Au3Zn7 (C2/m)
functional: DFT (r2SCAN)
average volume per atom: 15.0 Å3/atom

tetragonal Ce2Hf2O5S2 (I4/mmm)
functional: DFT (r2SCAN)
average volume per atom: 17.5 Å3/atom

Gd(SO4)(OH) (P21/c)
functional: DFT (r2SCAN)
average volume per atom: 11.0 Å3/atom
experimental value: volume = 10.84 Å³/atom (100 K, diffraction)

trigonal HfTi3N2 (P-3m1)
functional: DFT (r2SCAN)
average volume per atom: 13.2 Å3/atom

cubic AlNpF6 (Fm-3m)
functional: r2SCAN+U
average volume per atom: 17.6 Å3/atom

monoclinic Sr3Zn2Al4 (C2/m)
functional: DFT (r2SCAN)
average volume per atom: 25.8 Å3/atom

tetragonal Ni6GaSb (P4/mmm)
functional: DFT (r2SCAN)
average volume per atom: 11.8 Å3/atom

hexagonal Cu2TiIn (P63/mmc)
functional: DFT (r2SCAN)
average volume per atom: 15.4 Å3/atom
experimental value: Cu2TiIn (Fm-3m): volume = 15.05 Å³/atom (diffraction)

monoclinic HfZrTiPd4As4 (Pm)
functional: DFT (r2SCAN)
average volume per atom: 17.6 Å3/atom

orthorhombic SrPa2N4 (Cmcm)
functional: DFT (r2SCAN)
average volume per atom: 16.2 Å3/atom

orthorhombic MoCr (Imma)
functional: DFT (r2SCAN)
average volume per atom: 14.1 Å3/atom

orthorhombic CaYAu2In4 (Amm2)
functional: DFT (r2SCAN)
average volume per atom: 23.1 Å3/atom